First-principles data

Task: estimate the RPBE+D3 result for the (11-20) surface plane of CuPt-ordered Al0.5Ga0.5As (space group R3m, no. 160) (6.0 Å thick film).
Answer: calculated minimum direct band gap 0.450 eV

Q: What does r2SCAN+rVV10 give for the (0001) surface plane of CaMg2Sb2 (space group P-3m1, no. 164) (22.4 Å thick film)?
A: The calculated minimum direct band gap is 2.175 eV.

Q: What does DFT-LDA give for ordered Mg0.6Zn0.4O (space group Immm, no. 71)?
A: The calculated minimum direct band gap is 2.917 eV.

Q: What does HSE06@PBE give for the (010) surface plane of ferroelectric sodium nitrite (10.8 Å thick film)?
A: The calculated minimum direct band gap is 3.953 eV.
Experimentally, bulk NaNO2 (Imm2) has an optical gap of 3.22 eV (77 K, optical absorption onset).

Q: What does HSE give for the (010) surface plane of GST (space group Cm, no. 8) (6.1 Å thick film)?
A: The calculated minimum direct band gap is 0.995 eV.
Experiment gives bulk Ge2Sb2Te5 (alloy, P-3m1) an optical gap of 0.5 eV (optical absorption edge).

Q: What does PBE0@PBE give for Cd5HgS6 (space group Cm, no. 8)?
A: The calculated minimum direct band gap is 2.419 eV.

Task: estimate the DFT-LDA result for the (010) surface plane of ordered Ga0.75Al0.25N (space group Cm, no. 8) (7.9 Å thick film).
Answer: calculated minimum direct band gap 1.935 eV
As measured, Ga0.75Al0.25N (alloy, P63mc) has a band gap of 3.95 eV (film, 106 nm, 300 K, spectroscopic ellipsometry).

Q: What does HSE06@PBE give for a slab model of the (001) surface of zirconia (thickness ≈ 14 Å)?
A: The calculated minimum direct band gap is 5.189 eV.

Task: estimate the PBE+D3(BJ) result for the (11-20) surface plane of ordered Na0.75Li0.25S (space group P-6m2, no. 187) (8.6 Å thick film).
Answer: calculated minimum direct band gap 1.350 eV

Task: estimate the r²SCAN result for ordered Sc0.5In0.5N (space group P3m1, no. 156).
Answer: calculated minimum direct band gap 1.794 eV

Q: What does LAK give for the (001) surface plane of rock-salt yttrium nitride (space group Fm-3m, no. 225) (14.6 Å thick film)?
A: The calculated minimum direct band gap is 0.759 eV.
Experiment gives bulk YN (Fm-3m) a smallest direct gap of 1.45 eV (powder, optical absorption edge).

Q: What does GGA-PBEsol give for the (10-10) surface of SiC (space group P63/mmc) (4.9 Å film) (remark: doubtful: the gap is so narrow that the bands may be crossed or inverted)?
A: The calculated minimum direct band gap is 0.478 eV.
Measurements on bulk SiC (cubic, F-43m) find a smallest direct gap of 6.0 eV (300 K).

Task: estimate the PBE+D3(BJ) result for a nanosheet of ordered GaTe0.25Se0.75 (space group P2/m, no. 10) (number of layers: 2).
Answer: calculated minimum direct band gap 1.327 eV

Task: estimate the PBE+D3(BJ) result for the (11-20) surface plane of BeSTeZn (space group R3m, no. 160) (7.8 Å thick film).
Answer: calculated minimum direct band gap 2.268 eV

Q: What does HSEsol give for the (11-20) surface plane of CuOSY (space group R3m, no. 160) (9.5 Å thick film)?
A: The calculated minimum direct band gap is 2.743 eV.

Task: estimate the GGA-PBEsol result for Ag2BrCl2Li (space group P3m1, no. 156).
Answer: calculated minimum direct band gap 1.683 eV

Q: What does optB86b-vdW give for the (100) surface plane of monoclinic sodium azide (11.8 Å thick film)?
A: The calculated minimum direct band gap is 4.108 eV.

Task: estimate the HSE06@PBE result for the (11-20) surface plane of ordered Mg0.5Cd0.5Se (space group R3m, no. 160) (10.8 Å thick film).
Answer: calculated minimum direct band gap 2.668 eV

Q: What does r²SCAN give for ordered PbS0.5Se0.5 (space group P3m1, no. 156)?
A: The calculated minimum direct band gap is 1.442 eV.
Measurements on PbS0.5Se0.5 (alloy, Fm-3m) find a band gap of 0.33 eV (300 K).

Q: What does DFT-LDA give for a nanosheet of InSb3Se3Te3 (space group Cm, no. 8) (number of layers: 2)?
A: The calculated minimum direct band gap is 0.441 eV.

Q: What does optB86b-vdW give for ordered PbSe0.8Te0.2 (space group C2/m, no. 12)?
A: The calculated minimum direct band gap is 0.344 eV.

Task: estimate the PBE0@PBE result for the (11-20) surface plane of ordered Ga0.5Al0.5N (space group R3m, no. 160) (9.4 Å thick film).
Answer: calculated minimum direct band gap 4.163 eV

Q: What does HSE06@PBE give for the (10-10) surface plane of hexagonal gallium nitride (5.5 Å thick film)?
A: The calculated minimum direct band gap is 3.165 eV.
Experiment gives bulk GaN (P63mc) a band gap of 3.39 eV (300 K).

Q: What does PBE+D3 give for the (110) surface plane of rock-salt sodium chloride (space group Fm-3m, no. 225) (11.9 Å thick film)?
A: The calculated minimum direct band gap is 4.302 eV.
In experiments on bulk NaCl (Fm-3m), the band gap is 9.0 eV (approximate value).

Q: What does GGA-PBE give for the (10-10) surface plane of wurtzite zinc sulfide (space group P63mc, no. 186) (10.0 Å thick film)?
A: The calculated minimum direct band gap is 2.238 eV.
Experimentally, bulk ZnS (2H, P63mc) has a band gap of 3.91 eV (2 K, gap at Gamma).

Q: What does HSE06@PBE give for the (11-20) surface of Ge3Si (space group R3m) (10.0 Å film, hydrogen-capped)?
A: The calculated minimum direct band gap is 1.613 eV.

Q: What does PBE0@PBE give for a sheet of Ga2TeSe (space group R3m) (3 layers)?
A: The calculated minimum direct band gap is 1.786 eV.
Experimentally, GaTe0.5Se0.5 (alloy, monoclinic, C2/m) has a band gap of 1.8 eV (nanostructure, photoluminescence).

Q: What does GGA-PBEsol give for the (11-20) surface plane of magnesium silicon nitride (space group P3m1, no. 156) (7.7 Å thick film)?
A: The calculated minimum direct band gap is 1.720 eV.
When MgSiN2 (Pna21) is measured, the smallest direct gap is 6.35 eV (film, optical transmittance).

Q: What does r²SCAN give for the (010) surface plane of Cd2HgSTe2 (space group Imm2, no. 44) (6.7 Å thick film)?
A: The calculated minimum direct band gap is 1.335 eV.

Task: estimate the HSEsol result for the (11-20) surface plane of wurtzite indium nitride (3.6 Å thick film).
Answer: calculated minimum direct band gap 2.125 eV
As measured, bulk InN (wurtzite, P63mc) has a band gap of 0.7 eV (298 K, approximate).

Task: estimate the PBE+D3(BJ) result for a nanosheet of O2PbSn (space group P4/nmm, no. 129) (number of layers: 3).
Answer: calculated minimum direct band gap 1.689 eV

Q: What does HSE06@PBE give for the (100) surface plane of Cd3STe2 (space group I-4m2, no. 119) (4.5 Å thick film)?
A: The calculated minimum direct band gap is 2.321 eV.